Calculations on Ru2N [R-3m] (+1.8% shear strain between [0001] and [1-100]) with PW91 yield a density of states within about 0.2 eV of the Fermi level of 1.090 states/eV per atom, a mean Fermi velocity of 4.238 10⁵ m/s, an energy relative to the unstrained cell of 0.439 meV/atom and a shear stress of 0.715 GPa. With DFT-PBEsol, we obtain for GdYbAl2O6 [P-3m1, No. 164] (remark: 4f moments left out) a net magnetic moment of 0.7 μB/atom. With MACE-MPA-0 (machine-learned potential), we obtain for Zr2CO [R-3m, No. 166] (at 7.5 GPa) a volume of 12 Å³/atom. With HSE06@PBE, we obtain for double perovskite Ba2YTaO6 [Fm-3m, No. 225] (uniaxial strain ε = -2% along [110]) a calculated band gap of 5.1 eV. As measured, unstrained Ba2YTaO6 (Fm-3m) has a band gap of 4.6 eV (powder, diffuse reflectance). Calculations on ordered Ta0.5Nb0.5N [P-6m2, No. 187] (+5.4% shear, axes [1-100] and [0001]) with PET-OMAD-S (machine-learned potential) yield an energy relative to the unstrained cell of 18.23 meV/atom and a shear stress of 10.26 GPa. With TPSS, we obtain for FeRh2Pd [P4mm, No. 99] a net magnetic moment of 0.7 μB/atom. Calculations on L21 AuAgZn2 with DFT-r2SCAN yield an elastic constant C44 of 60.27 GPa and a Poisson's ratio (Hill average) of 0.401. Calculations on ordered LiZnP0.5As0.5 [R3m, No. 160] (under biaxial strain of +3.6% in the (0001) plane) with DFT-PBE yield a strain normal to the (0001) plane of -1.445 %.